formula & space group & method & result & observed \\
\hline
Y2MgF8 & C2/m, no. 12 & HSE & computed least direct gap 9.57 eV & - \\
cubic NaMgF3 & - & HSE & computed least direct gap 8.72 eV; density 2.90 g/cm³; energy above competing phases 44 meV/atom & NaMgF3 (neighborite, Pnma): density = 3.03 g/cm³ \\
RbGdTeS & Pmmn, no. 59 & r2SCAN+rVV10 & computed least direct gap 2.03 eV & - \\
LaB3O6 & R3, no. 146 & GGA-PBE & computed least direct gap 4.55 eV & - \\
LiWF4 & Cmmm, no. 65 & r2SCAN+U & computed least direct gap 3.24 eV & - \\
AgHgF4 & I4/mcm, no. 140 & r²SCAN & computed least direct gap 1.26 eV & - \\
BeGa2Te4 & I-4, no. 82 & HSE & computed least direct gap 1.91 eV & - \\
Al2Si3O8(OH)2 & P1, no. 1 & HSE & computed least direct gap 7.35 eV & - \\
I-Cu2WS4 & - & HSEsol & computed least direct gap 0.72 eV; computed band gap with spin-orbit coupling 0.56 eV; density 5.08 g/cm³; energy above competing phases 169 meV/atom & optical gap = 2.1 eV (roughly, at an unstated temperature, by diffuse reflectance, on a powder) \\
NaSr2OsTc2O9 & C2/m & r²SCAN & computed least direct gap 0.73 eV & - \\
RbLu2F7 & P4/mbm, no. 127 & GGA-PBE & computed least direct gap 6.21 eV & - \\
Rb2NaLuF6 & Fm-3m, no. 225 & HSE & computed least direct gap 8.65 eV & - \\
CaEu2H6 & P-62m, no. 189 & HSE & computed least direct gap 2.03 eV; density 4.95 g/cm³ & - \\
LiZnSbO4 & Imma, no. 74 & HSE & computed least direct gap 3.51 eV & - \\
K2PdS6 & P42/m, no. 84 & HSE & computed least direct gap 2.33 eV & - \\
NaAgAl2Te4 & I-4, no. 82 & HSE & computed least direct gap 2.44 eV & - \\